Calculated properties

Formula	Space group	System	Theory	Remark	Result	experiment
Zn$_{2}$SnSiO$_{6}$	No. 146	-	DFT-PBE	doubtful: it includes the strain energy of another functional's geometry	formation energy -1.77 eV/atom	-
Sn$_{3}$PbS$_{2}$Se$_{2}$	-	2D sheet, under an in-plane biaxial strain of +1.5%	DFT-PBEsol	doubtful	ionization potential 4.35 eV	-
In4TeSeS2	P3m1	P3m1 order with 12% unlike pairs	PBE+D3(BJ)	-	volume 29.2 Å³/atom	-
BaAg$_{2}$SnS$_{4}$	No. 23	-	DFT-PBE	-	volume 26.2 Å³/atom	volume 24.78 Å³/atom (diffraction)
In2AlAsSb2	P3m1	+2% biaxial strain in the (0001) plane	PET-OMat-S (machine-learned potential)	-	energy relative to the unstrained cell 7.163 meV/atom; mean in-plane stress, positive in tension 1.750 GPa	-
Ti$_{2}$Si$_{3}$C$_{5}$	No. 160	(0001) plane strained biaxially by +2.4%	DFT-PBEsol	-	electron effective mass 0.72 m_e	-
WO$_{2}$Cl	No. 123	(001) plane strained biaxially by +1.6%	DFT (LDA)	-	density 6.074 g/cm³; mean distance to the nearest neighbour 2.020 Å	-
ZrSiC$_{2}$	No. 186	-	DFT-PBE	-	electron effective mass 0.48 m_e	-
cubic potassium cadmium fluoride	No. 221	-	SevenNet-0 (machine-learned potential)	without LO-TO splitting	highest zone-center phonon 379 cm-1	-
tin(IV) sulfide	No. 227	(001) plane strained biaxially by +2.25%	PET-OMat-S (machine-learned potential)	-	energy relative to the unstrained cell 4.647 meV/atom; mean in-plane stress, positive in tension 1.291 GPa	-
niobium arsenide	No. 109	(001) plane strained biaxially by +1.2%	CHGNet 0.3.0 (machine-learned potential)	-	lowest optical phonon at the zone centre (negative if imaginary) 74.18 cm⁻¹	-
WCo$_{2}$Si	No. 225	-	SevenNet-l3i5 (machine-learned potential)	-	volume 12.2 Å³/atom	-
NbZrSi2O8	I-4m2	-	DFT (LDA)	doubtful: it includes the strain energy of another functional's geometry	formation energy -3.23 eV/atom	-
α-sodium metaaluminate	-	-	DFT (LDA)	-	density 3.714 g/cm³; mean distance to the nearest neighbour 2.018 Å; lattice constant a 2.848 Å; lattice constant c 15.65 Å; mean distance from the Na site to its 6 nearest neighbours 2.302 Å	density 3.61 g/cm³ (α-NaFeO2 type, high-pressure form, synthesised at 110 kbar and 900 C), a = 2.868, c = 15.88 Å (α-NaFeO2 type, high-pressure form, synthesised at 110 kbar and 900 C)
KLa2TaO6	P4mm	-	MACE-MPA-0 (machine-learned potential)	-	formation energy -3.11 eV/atom	-
Sr$_{2}$ScTaO$_{6}$	No. 12	-	SevenNet-0+D3(BJ) (machine-learned potential)	-	formation energy -3.34 eV/atom	-
Ta$_{2}$NbCrN$_{4}$	No. 156	(0001) plane strained biaxially by +1.2%	PET-MAD-S 1.6 (machine-learned potential)	-	energy relative to the unstrained cell 3.315 meV/atom; mean in-plane stress, positive in tension 3.399 GPa	-
Ag$_{2}$Nb$_{3}$S$_{6}$Te	No. 38	(001) plane strained biaxially by -1.5%	DFT-r2SCAN	-	longest distance from Ag to its first shell of neighbours 2.507 Å; strain normal to the (001) plane 0.949 %	-
WTiV$_{2}$Si$_{4}$	No. 25	(100) plane strained biaxially by -1.5%	MACE-MPA-0 (machine-learned potential)	-	volume 13.7 Å³/atom	-
W$_{3}$MoS$_{2}$Se$_{6}$	No. 156	(0001) plane strained biaxially by -1.6%	GFN1-xTB (tight binding)	-	energy relative to the unstrained cell 5.993 meV/atom; mean in-plane stress, positive in tension -3.346 GPa	-
MgZn$_{2}$O$_{3}$	No. 156	P3m1 configuration, 33% heteroatomic pairs	PBE+D3(BJ)	doubtful: it includes the strain energy of another functional's geometry	formation energy -1.88 eV/atom	-
CdSnO$_{2}$	No. 99	-	MACE-MPA-0 (machine-learned potential)	doubtful: it includes the strain energy of another functional's geometry	formation energy -1.11 eV/atom	-
Cd$_{2}$PI	No. 156	-	DFT (LDA)	-	lowest optical phonon at the zone centre (negative if imaginary) 30.59 cm⁻¹	-
W4S3Se5	P3m1	-2% biaxial strain in the (0001) plane	r²SCAN+D3(BJ)	-	calculated smallest direct gap 1.386 eV	-
MgPbO2	-	sheet	DFT-PBEsol	doubtful	electron affinity 2.18 eV	-
BiScSe$_{2}$Te	-	2D sheet	DFT-PBEsol	-	calculated band gap 0.78 eV	-
LiScFe$_{2}$O$_{4}$	No. 123	-	DFT-r2SCAN	-	density of states within about 0.2 eV of the Fermi level 0.271 states/eV per atom; spin polarisation near the Fermi level -58.39 %; largest spin moment on one atom 3.196 μB	-
delafossite copper indium oxide	-	-	DFT-PBEsol	without LO-TO splitting	highest zone-center phonon 655 cm-1	highest zone-centre phonon 678 cm⁻¹ (3-layer polytype, powder, Raman)
C15 ThRu$_{2}$	-	-	DFT-PBEsol	-	density 13.30 g/cm³; mean distance to the nearest neighbour 2.830 Å; lattice constant a 7.569 Å; mean distance from the Ru site to its 6 nearest neighbours 2.676 Å	a = 7.651 Å
AgCuAl$_{2}$	No. 160	-	PET-OMat-S (machine-learned potential)	-	volume 15.5 Å³/atom	-
hexagonal barium hydride	-	-	DFT-HSE06	-	calculated band gap 2.72 eV	-
RhRu$_{2}$Al$_{6}$	No. 12	P = 15 GPa	TPSS	-	volume 15.3 Å³/atom	-